crystal; space group; case; experiment; theory; result
SrLa2IrO6; P21/c; -; -; HSE06; computed least direct gap 1.62 eV
Al2MgS2SeTe; #160; -; -; HSE06; computed least direct gap 2.51 eV
BeCu4S7Si2; #9; -; -; HSE06; "computed least direct gap 1.85 eV; density 3.74 g/cm³; energy above competing phases 21 meV/atom"
alpha-GeTe; -; -; optical gap 0.5 eV; HSE06; "computed least direct gap 1.08 eV; computed band gap with spin-orbit coupling 0.66 eV"
CuNa3Te2; #214; -; -; HSE06; computed least direct gap 3.03 eV
Ac3LaO9; #12; spin-unpolarized; -; HSE06; "computed least direct gap 5.13 eV; density 7.79 g/cm³"
As2NiS2Sr3; #63; -; -; HSE06; "computed least direct gap 1.07 eV; computed band gap with spin-orbit coupling 1.04 eV"
Cu2FeGaO4; #10; -; CuGa0.5Fe0.5O2 (alloy, delafossite, R-3m): optical gap 3.4 eV (film, direct); HSE06; computed least direct gap 2.04 eV
CdO2Zn; #26; -; -; HSE06; "computed least direct gap 1.59 eV; computed band gap with spin-orbit coupling 1.58 eV; density 6.24 g/cm³; energy above competing phases 23 meV/atom"
Al2MgN4Sn; #82; -; -; HSE06; computed least direct gap 3.39 eV
As2NaNiRb; #63; -; -; HSE06; "computed least direct gap 1.59 eV; computed band gap with spin-orbit coupling 1.51 eV; density 4.30 g/cm³; energy above competing phases -20 meV/atom"
BaLa2O4; P63mc; -; -; HSE06; computed least direct gap 4.47 eV
LuO3Y; #194; -; -; HSE06; computed least direct gap 4.83 eV
MoO6RhY; #163; -; -; HSE06; computed least direct gap 2.55 eV
AlCrS4Zn; #91; -; -; HSE06; computed least direct gap 2.89 eV
CaGaN3Si; #9; -; -; HSE06; "computed least direct gap 4.92 eV; computed band gap with spin-orbit coupling 4.80 eV"
GeO2; #148; -; GeO2 (rutile, P42/mnm): band gap 4.68 eV (10 K, optical absorption); HSE06; computed least direct gap 5.71 eV
F8Hg2O6PbS2; #147; -; -; HSE06+D3; "computed least direct gap 4.09 eV; computed band gap with spin-orbit coupling 3.24 eV; density 5.23 g/cm³; energy above competing phases 16 meV/atom"
As2BeSi; #26; -; -; HSE06; "computed least direct gap 1.53 eV; computed band gap with spin-orbit coupling 1.10 eV; density 4.12 g/cm³; energy above competing phases 15 meV/atom"
Al4Cu4S8Se10Si7; #1; -; -; r2SCAN; "computed least direct gap 1.57 eV; computed band gap with spin-orbit coupling 1.57 eV"
bowieite (Rh2S3); -; -; band gap 0.8 eV (300 K, thermal activation); r2SCAN+rVV10; computed least direct gap 0.47 eV
CsTh2P3; P-3m1; -; -; HSE06; "computed least direct gap 1.44 eV; computed band gap with spin-orbit coupling 1.31 eV; density 6.22 g/cm³; energy above competing phases 23 meV/atom"
Ba3PtS4Se2Zr; #14; -; -; HSE06; computed least direct gap 2.48 eV
P2SiZn; #33; -; P2SiZn (chalcopyrite, I-42d): smallest direct gap 2.96 eV (298 K, at Gamma); HSE06; computed least direct gap 2.21 eV